- CaIrSi (P4/nmm, no. 129): r²SCAN+rVV10 calculated band gap Eg 0.00 eV
- VBeGe (P63/mmc, no. 194): r²SCAN calculated band gap Eg 0.00 eV
- LaFeTcO6 (P1, no. 1): r²SCAN calculated band gap Eg 0.00 eV
- Pb2GaCl7 (P21/m, no. 11): HSE calculated band gap Eg 4.85 eV
- K2CuScF6 (Fm-3m, no. 225): HSE calculated band gap Eg 3.46 eV
- LiAl2NbO6 (R3, no. 146): r²SCANh calculated band gap Eg 5.12 eV
- TlNiCl3 (P63/mmc, no. 194): HSE calculated band gap Eg 4.21 eV
- Ba5SnSbI3 (Cm, no. 8): HSE calculated band gap Eg 0.37 eV
- PbCl2-type stannous chloride: GW (G0W0 from r²SCAN) calculated band gap Eg 4.76 eV [measured: band gap = 3.9 eV (300 K, diffuse reflectance)]
- K2LiAlN2 (Ibam, no. 72): r²SCAN calculated band gap Eg 2.23 eV
- K2S3O10 (C2, no. 5): HSE calculated band gap Eg 7.22 eV
- MoO3 (molybdenum trioxide) (Pm, no. 6): r²SCAN+U+rVV10 calculated band gap Eg 0.00 eV [measured: MoO3 (Pnma): band gap = 2.9 eV]
- Tl2Hg3Ge2Te8 (C2, no. 5): r²SCAN+rVV10 calculated band gap Eg 0.81 eV
- BaSrOI2 (Ima2, no. 46): HSE calculated band gap Eg 4.11 eV
- WOCl3 (P42/mnm): HSE calculated band gap Eg 1.00 eV
- SmCuO3 (Pnma, no. 62): r²SCAN (remark: 4f levels left out) calculated band gap Eg 0.73 eV
- HfMnPt2 (Fm-3m, no. 225): r²SCAN calculated band gap Eg 0.00 eV
- NaBiHf2O6 (R3, no. 146): HSE calculated band gap Eg 4.58 eV
- TlCl (thallium chloride) (I41/amd, no. 141): r²SCAN+rVV10 calculated band gap Eg 2.62 eV [measured: TlCl (cubic, Pm-3m): band gap = 3.2 eV]
- NpBC (Cmcm, no. 63): r²SCAN calculated band gap Eg 0.00 eV
- MgSiAs2 (magnesium silicon arsenide) (Pna21, no. 33): GW (G0W0 from r²SCAN) calculated band gap Eg 2.41 eV [measured: MgSiAs2 (I-42d): optical gap = 1.83 eV (at an unstated temperature)]
- bowieite (rhodium(III) sulfide): HSE calculated band gap Eg 1.15 eV [measured: band gap = 0.8 eV (orthorhombic, thermal gap)]
- pyrite-type SiP2 (Pa-3): HSE calculated band gap Eg 0.00 eV [measured: SiP2 (phase not stated): band gap = 2.0 eV]
- BaPa2O6 (Fm-3m, no. 225): HSE calculated band gap Eg 4.91 eV